Simulation summary

When Cd2WGeO6 [R3] is calculated with DFT (LDA), the calculated E$_{g}$ is 1.48 eV.
We ran LDA (VWN) on Mn$_{2}$Co$_{4}$GeSb [R$\bar{3}$m, rhombohedral] and found that its magnetization M is 1.30 μB per atom.
We ran DFT-PBEsol on GaAl$_{2}$N$_{3}$ [C222, orthorhombic] (at 5 GPa) and found that its effective mass of electrons is 0.37 mₑ.
We ran DFT (LDA) on ZrSi$_{7}$C$_{8}$ [P3m1, trigonal] and found that its formation energy is -0.16 eV/atom.
As measured, GaAs0.5Sb0.5 (alloy, F-43m) has a band gap of 0.81 eV. When CuPt-ordered Ga2SbAs [R3m] is calculated with DFT-HSE06, the calculated E$_{g}$ is 0.00 eV.
When WS$_{3}$ (tungsten trisulfide) [P4/mbm, tetragonal] is calculated with DFT-PBEsol, the calculated E$_{g}$ is 0.68 eV.
We ran PET-OMat-S (machine-learned potential) on Co$_{2}$NiAl$_{6}$ [P$\bar{3}$m1, trigonal] and found that its lowest optical phonon frequency at Γ (imaginary shown as negative) is 96.83 cm-1.
In experiments on unstrained Mn2Sb (P4/nmm), the volume is 18.17 Å³/atom (diffraction). We ran DFT-PBE on tetragonal dimanganese antimonide [P4/nmm, tetragonal] (+3% uniaxial strain along [001]) and found that its volume is 16.7 Å3/atom.
When InAl$_{2}$BSb$_{4}$ [P3m1, trigonal] is calculated with PET-MAD-S 1.6 (machine-learned potential) (remark: without LO-TO splitting), the highest phonon wavenumber at q = 0 (without LO–TO splitting) is 518 cm-1.
When HfZrO$_{4}$ (HZO) [Cmmm, orthorhombic] is calculated with GW (G0W0 from LDA), the calculated direct band gap is 5.492 eV.
When BaTi$_{2}$HfO$_{6}$ [P4/mmm, tetragonal] is calculated with DFT-r2SCAN (remark: doubtful: it includes the strain energy of another functional's geometry), the formation energy is -2.99 eV/atom.
We ran DFT-PBEsol on PtSTe [Cm, monoclinic] (-1.5% uniaxial strain along [010]) and found that its volume is 21.6 Å3/atom.
When Ba$_{2}$TiSnO$_{6}$ [Pmm2, orthorhombic] (+1.5% uniaxial strain along [001]) is calculated with DFT-HSE06, the calculated direct band gap is 3.680 eV.
When HCdOCl [P6$_{3}$mc, hexagonal] is calculated with GW (G0W0 from PBE), the calculated E$_{g}$ is 4.25 eV.
When Ti$_{2}$Mo$_{3}$Ni [Cm, monoclinic] (at 3 GPa) is calculated with DFT (LDA), the average DOS within approximately ±0.2 eV of the Fermi level is 1.131 states/eV per atom.
When LiAg$_{2}$Ga [Fm$\bar{3}$m, cubic] is calculated with DFT-PBEsol, the crystallographic density D$_{x}$ is 7.971 g/cm^3, the mean nearest-neighbor separation is 2.705 Å, the cell parameter a is 6.246 Å and the mean bond length between the Ga site and its 8 nearest neighbours is 2.705 Å.